First-principles data

Task: estimate the DFT-r2SCAN result for Y23Ir20 intermetallic (#164).
Answer: volume 21.1 Å³ per atom

Task: estimate the DFT-r2SCAN result for monoclinic CoSb2.
Answer: volume 20.1 Å³ per atom

Q: What does DFT-r2SCAN give for the nickel silicide Ni4Si (#87)?
A: The volume is 10.4 Å³ per atom.

Task: estimate the r2SCAN+rVV10 result for RbPO3 (#63).
Answer: volume 18.0 Å³ per atom
In the lab, RbPO3 (P21/c) shows a volume of 16.50 Å³/atom (diffraction).

Q: What does DFT-r2SCAN give for Zr5Ni2 intermetallic (#194)?
A: The volume is 19.4 Å³ per atom.

Task: estimate the DFT-r2SCAN result for Mn2Fe3Zn (P4/mmm).
Answer: volume 12.9 Å³ per atom

Q: What does HSEsol give for LiAs3O8 (#14)?
A: The volume is 8.9 Å³ per atom.

Task: estimate the DFT-PBEsol result for K2Pt8Ge (Amm2).
Answer: volume 18.6 Å³ per atom